Task: estimate the HSE06 with spin-orbit coupling where it matters, at 300 K result for Ba4 Mg1 N6 Si2 (Fddd).
Answer: electron density-of-states effective mass (HSE06) 1.54 m_0

Q: What does HSE06 give for Cd2Sb2O7 (Imma)?
A: The atomic volume is 12.4 Å³ per atom.

Task: estimate the PBEsol result for the cobalt interstitial (Coᵢ) in C5 Ta1 Ti5 (C2/m).
Answer: binding energy for single-Co insertion -2.31 eV, change in cell volume induced by one extra cobalt atom 8.3 Å3 and difference in total cell magnetic moment (with minus without one interstitial Co atom) 0.00 Bohr magnetons

Q: What does r²SCAN give for the (110) surface of KGaTe2 (I-42d)?
A: The ionization potential (IP) is 4.95 eV.

Q: What does GW (G₀W₀@r2SCAN) give for O1 S8 (Pca2₁) (start: r²SCAN)?
A: The calculated band gap is 3.92 eV.

Task: estimate the r²SCAN result for Ca1 S4 Tm2 (Pnma).
Answer: atomic volume 22.9 Å³ per atom

Q: What does r²SCAN give for Gd3Ta12SbO36 (Cm)?
A: The density is 8.38 g cm⁻³, the energy above the convex hull of competing phases is 15 meV atom⁻¹ and the cohesive energy per atom is 7.24 eV atom⁻¹.

Q: What does PBEsol give for Mo1 N2 Y1 (Pnma)?
A: The atomic volume is 11.7 Å³ per atom.

Task: estimate the r²SCAN result for Co1 Ge15 Se8 Te8 (P1).
Answer: heat of formation -0.08 eV atom⁻¹

Task: estimate the r²SCAN result for hexagonal HfRuP (NM calculation).
Answer: atomic volume 14.9 Å³ per atom

Task: estimate the PBEsol result for Ni2Zn11 (I-43m).
Answer: density 8.21 g cm⁻³, energy above the convex hull of competing phases -14 meV atom⁻¹ and electronic density of states at the Fermi level N(EF) 0.14 per eV per atom

Q: What does r2SCAN+D4 give for Nb2 Te1 (C2/m)?
A: The heat of formation is -0.31 eV atom⁻¹.

Task: estimate the r²SCAN result for In1 N3 Zr4(101̄1) surface (P6₃/mmc).
Answer: surface energy per unit area 1.88 J m⁻²

Task: estimate the HSE06 result for Ag1 O2 Y1 (P6₃/mmc).
Answer: calculated minimum direct energy gap 4.34 eV, calculated E_gap with SO coupling 3.83 eV, density 5.75 g cm⁻³ and energy above the convex hull of competing phases -21 meV atom⁻¹

Task: estimate the r²SCAN result for Ag4 Cu1 Li3 (I4/mmm).
Answer: heat of formation -0.10 eV atom⁻¹

Task: estimate the r²SCAN result for Co1 Si1 Ti1(210) surface (Pnma) (remark: on (210), with the saddle 0.38 eV below the gas).
Answer: r2SCAN E_act for surface dissociation of H₂O (gas-phase initial state) 0.00 eV

Q: What does r²SCAN give for beta-WB?
A: The heat of formation is -0.36 eV atom⁻¹.
In the lab, WB (tetragonal, I41/amd) shows a formation enthalpy of -0.343 eV/atom (298 K).

Q: What does LDA give for Al2 In1 N3 (Cmc2₁)?
A: The bulk modulus B0 is 189 GPa.

Task: estimate the r²SCAN result for Ga3 Tb1 (P6₃/mmc) (remark: 4f moments left out).
Answer: net spin moment 0.00 μ_B/atom

Task: estimate the r2SCAN+rVV10 result for As2 Bi4 Se3 (P3̄m1).
Answer: heat of formation -0.23 eV atom⁻¹

Task: estimate the r2SCAN+rVV10 result for Ga2TeSe2 (I41md).
Answer: heat of formation -0.60 eV atom⁻¹

Task: estimate the r²SCAN result for Co3 Ga2 La1 (P6/mmm).
Answer: maximum magnetic moment on an individual atom 1.81 Bohr magnetons, Js 0.00 T, unsigned degree of spin polarisation at EF 0.00 % and E(lowest non-FM order) − E(FM) -13 meV per magnetic atom

Task: estimate the r²SCAN result for Mn1 O6 Te1 Tl1 (P312).
Answer: bulk modulus B0 95 GPa

Q: What does r2SCAN+rVV10 give for TlSbTe2 (R-3m)?
A: The atomic volume is 33.5 Å³ per atom.
Measurements on TlSbTe2 (R-3m) find a volume of 32.93 Å³/atom (diffraction).

Task: estimate the r²SCAN result for B3 Re2(101̄0) surface (P6₃/mmc).
Answer: work function Φ 5.03 eV

Task: estimate the r2SCAN+rVV10 result for Ac2 Sn1 Te1 (R3̄m) (NM calculation).
Answer: heat of formation -1.39 eV atom⁻¹

Q: What does r²SCAN give for Al7 Cu1 O32 Ru8 (P1̄)?
A: The rigidity modulus is 109 GPa and the Young's modulus E is 283 GPa.

Task: estimate the r²SCAN result for Ga5 Pd1 Tm1(102) surface (P4/mmm).
Answer: work function Φ 4.13 eV

Q: What does the study of doping limits (r2SCAN+rVV10, against HSE06's band edges) give for Ba2 La2 Se5 (Cmcm)?
A: The VBM-referenced Fermi energy at the hole-doping limit is 1.11 eV and the EC − EF at the n-type doping limit is -0.651 eV.

Q: What does r²SCAN give for Mg1 O6 V2 (P1̄)?
A: The density is 3.66 g cm⁻³, the energy above the convex hull of competing phases is 17 meV atom⁻¹ and the cohesive energy per atom is 5.78 eV atom⁻¹.

Q: What does r2SCAN+rVV10 give for Bi1 C1 Zr3 (Cmcm)?
A: The atomic volume is 19.3 Å³ per atom.

Task: estimate the r²SCAN result for In1 Ir2 La2 (C2/c).
Answer: energy cost of the most favourable interchange of two atoms of different species 1.41 eV